DFT results

crystal & space group & case & experiment & method & remark & result \\
\hline
osbornite (TiN) & - & (001) surface plane, 12.6 Å thick & - & PBEsol & - & near-Fermi-level density of states (DOS, window half-width ≈ 0.2 eV) 0.350 states/eV per atom \\
β-Bi2O3 & - & (001) surface plane, 5.5 Å thick & - & r2SCAN+rVV10 & doubtful: it includes the strain energy of another functional's geometry & surface energy σ 0.7 J/m² \\
intermetallic CaZn3Cu2 & No. 191 & - & - & PET-MAD-S 1.6 (machine-learned potential) & - & volume 16 A^3/atom \\
Al1 Ga1 N1 P1 & No. 25 & neutral Al interstitial (Al_{i}), 32-atom supercell, elemental reference states & - & r2SCAN & doubtful: it includes the strain energy of another functional's geometry & defect formation energy 2.5 eV \\
intermetallic AuAg2 & No. 164 & - & - & PBE & - & unit-cell parameter a 2.938 Å; c lattice constant 7.159 Å; calculated density 12.81 g/cm^3; mean nearest-neighbour (NN) spacing 2.917 Å; min. internuclear distance 2.907 Å \\
intermetallic CoAl4 & No. 87 & (001) surface plane, 5.7 Å thick & - & optB88-vdW & doubtful & near-Fermi-level density of states (DOS, window half-width ≈ 0.2 eV) 0.979 states/eV per atom \\
calcium silver phosphide (CaAg2P2) & No. 139 & neutral Ca-on-Ag antisite defect (Ca_{Ag}), 25-atom supercell, elemental reference states & - & PET-MAD-S 1.6 (machine-learned potential) & - & defect formation energy -1.1 eV \\
Ge2 Si3 Sn1 & No. 44 & neutral H at an interstitial site (H_{i}), 30-atom supercell, elemental reference states & - & PBE & doubtful: it includes the strain energy of another functional's geometry & defect formation energy 1.5 eV \\
Sr2MnO4 & I4/mmm & neutral Cu interstitial, 28-atom cell, from the pure elements & - & PBE & - & defect formation energy 3.5 eV \\
PdCoO2 delafossite & - & (10-10) surface plane, 5.0 Å thick & PdCoO2 (R-3m): work function 7.8 eV (single crystal, (0001) face, scanning tunnelling microscopy) & PW91 & - & vacuum work function 5.7 eV \\
Cd2 S5 Se4 Te1 Zn8 & No. 6 & - & - & r2SCAN & doubtful: it includes the strain energy of another functional's geometry & excess enthalpy over a mechanical mixture of Cm CdZn4S3Se2 and Cm CdZn4Te3Se2 1.357 meV atom⁻¹ \\
3C-GaP & - & (110) surface plane, 5.8 Å thick & ionisation energy 5.95 eV ((110) face) & PBE & - & ionization potential (IP) 5.4 eV \\
β-InGaO3 & - & (100) surface plane, 6.5 Å thick & - & PBEsol+D3(BJ) & doubtful: it includes the strain energy of another functional's geometry & surface energy σ 0.8 J/m² \\
Sn3Ge2SiN8 & C2/m & - & - & AM05 & - & theoretical largest energy gap near the Fermi level 1.056 eV; theoretical energy gap between occupied and unoccupied states 1.056 eV \\
intermetallic HfZrCu & No. 107 & (100) surface plane, 7.9 Å thick & - & PBEsol & - & near-Fermi-level density of states (DOS, window half-width ≈ 0.2 eV) 1.015 states/eV per atom \\
yttrium boride (YB2) & - & (11-20)-oriented film, ~10 Å thick, outermost Y replaced by Al & - & LDA & - & vacuum work function 5.2 eV \\